First-principles data

Task: estimate the PBE result for GdHgPb (P6₃/mmc).
Answer: net magnetic moment μ 2.4 μB per atom

Q: What does PBEsol+U give for LaBiGa₂O₆ (R32)?
A: The harmonic average of the effective mass of holes over crystal directions is 1.498 m_e.

Task: estimate the optB88-vdW result for a sheet of SnS2.
Answer: in-plane ⟨Y2D⟩ 64.66 N/m

Task: estimate the PBE result for 2H-CuAlO₂ (P6₃/mmc).
Answer: structural energy difference relative to the P3m1 form -443.5 meV/atom

Q: What does HSE06 give for YSiGeTaO8 (I-4m2)?
A: The theoretical bandgap energy is 5.1 eV.

Q: What does GFN1-xTB (tight binding) give for AlB3N2P2 (R3m)?
A: The stiffness matrix element C44 is 98.54 GPa.

Q: What does CHGNet 0.3.0 (machine-learned potential) give for cuprite (Cu₂O) ((001) in-plane biaxial strain of +0.8%)?
A: The atomic volume is 13 Å3/atom.
As measured, unstrained Cu2O (Pn-3m) has a volume of 12.97 Å³/atom (diffraction).

Task: estimate the r2SCAN result for a sheet of GeGa2Te4.
Answer: theoretical bandgap energy 0.0 eV

Q: What does optB88-vdW give for SnMo₃Te₈ (Pm) (remark: doubtful: it includes the strain energy of another functional's geometry)?
A: The enthalpy of formation is -0.1 eV atom⁻¹.

Q: What does PBE give for ordered Zr₀.₂₅Ti₀.₇₅O₂ (C222) (+1.5% uniaxial deformation along [010])?
A: The maximum first-shell bond length around titanium is 2.105 Å and the average strain perpendicular to the loading direction is -0.461 %.

Task: estimate the AM05 result for α-quartz GeO2 (P3221) (at 4.5 GPa).
Answer: theoretical bandgap energy 3.5 eV
Measurements on GeO2 (hexagonal, quartz type, P3121) at ambient pressure find a band gap of 6.6 eV.

Task: estimate the mBJ result for Pb₂HfTiO₆ (P4mm) (remark: doubtful).
Answer: electron effective mass 1.03 m_e

Q: What does PW91 give for a free-standing 2D crystal of MgI₂?
A: The ionization energy is 6.5 eV.

Q: What does PET-OMAD-S (machine-learned potential) give for Nb₂C (P-3m1) (-1.5% uniaxial deformation along [11-20])?
A: The E_strain is 2.715 meV/atom and the uniaxial normal stress (compression negative) is -3.841 GPa.

Q: What does PET-OMat-S (machine-learned potential) give for Re₂CoSi (F-43m)?
A: The atomic volume is 14 Å3/atom.

Task: estimate the PBE result for Al₂O₃ (R-3) ((0001) in-plane biaxial strain of -3%) (remark: without LO-TO splitting).
Answer: highest optical phonon frequency at Γ 760 cm^-1
In experiments on unstrained Al2O3 (corundum, R-3c), the highest zone-centre phonon is 751 cm⁻¹ (ceramic, Raman backscattering).

Q: What does r2SCAN give for MgCu2-type SrAl₂ (Fd-3m)?
A: The N(E) within ~0.2 eV of EF is 0.441 states/eV per atom.

Q: What does LDA give for MgCd3ZnTe5 (Cm)?
A: The electron effective mass is 0.07 m_e.

Q: What does PBE give for rutile MgF₂ (P4₂/mnm) ((001) in-plane biaxial strain of -1%)?
A: The low-frequency dielectric constant is 5.
Experiment gives unstrained MgF2 (P42/mnm) a static permittivity of 5.289 (powder, 300 K, capacitance at 1 kHz).

Q: What does PBE+D3(BJ) give for Hf₂ZrSSe₅ (P3m1) ((0001) in-plane biaxial strain of +1.6%, no out-of-plane cell relaxation)?
A: The average nearest-neighbor distance ⟨dNN⟩ is 2.659 Å, the min. S–1NN distance is 2.569 Å and the maximum first-shell bond length around sulfur is 2.569 Å.

Q: What does PET-MAD-S 1.6 (machine-learned potential) give for Be₃ZnO₄ (I-42m) ((001) in-plane biaxial strain of +1.5%, no out-of-plane cell relaxation)?
A: The E_strain is 4.669 meV/atom and the avg. in-plane stress (+ = tension) is 6.131 GPa.

Task: estimate the revTPSS result for Chevrel phase Mo₆CaS₈ (-0.8% uniaxial deformation along [0001]).
Answer: theoretical bandgap energy 0.0 eV
When unstrained Mo6CaS8 (Chevrel phase, R-3) is measured, the band gap is 0 eV (a metal, no gap).

Q: What does SCAN give for ZrCd₂ (I4/mmm) (remark: doubtful: it includes the strain energy of another functional's geometry)?
A: The enthalpy of formation is -0.2 eV atom⁻¹.

Q: What does PET-OMAD-S (machine-learned potential) give for L12 Pt₃Ag?
A: The bulk modulus K is 219 GPa.

Q: What does PBEsol give for MgZnSe2 (R3m)?
A: The stiffness matrix element C13 is 35.93 GPa, the stiffness matrix element C33 is 97.29 GPa and the stiffness matrix element C44 is 15.92 GPa.

Q: What does LDA give for Sc₂GeHfO₇ (Cm) (remark: doubtful)?
A: The harmonic average of the effective mass of holes over crystal directions is 3.027 m_e.

Q: What does revPBE give for B1 NaCl (+1% uniaxial deformation along [001])?
A: The E_strain is -0.020 meV/atom and the uniaxial normal stress (compression negative) is 0.299 GPa.

Q: What does MACE-MPA-0 (machine-learned potential) give for Ga2SeS (Pmn21)?
A: The enthalpy of formation is -0.5 eV atom⁻¹.

Task: estimate the PBEsol result for HgZnSeTe (R3m) (-3% biaxial strain in the (10-10) plane).
Answer: atomic volume 27 Å3/atom

Task: estimate the PBE result for Y₁₁Co₄Bi₉ (Cmmm).
Answer: net magnetic moment μ 0.0 μB per atom

Task: estimate the revTPSS result for HfVO₄ (Pmc2₁).
Answer: N(E) within ~0.4 eV of EF 0.175 states/eV per atom, spin polarization around the Fermi energy 86.48 % and largest local spin magnetic moment μ_spin 1.006 Bohr magnetons

Q: What does LDA give for ordered Sc₀.₅In₀.₅N (R-3m)?
A: The atomic volume is 12 Å3/atom.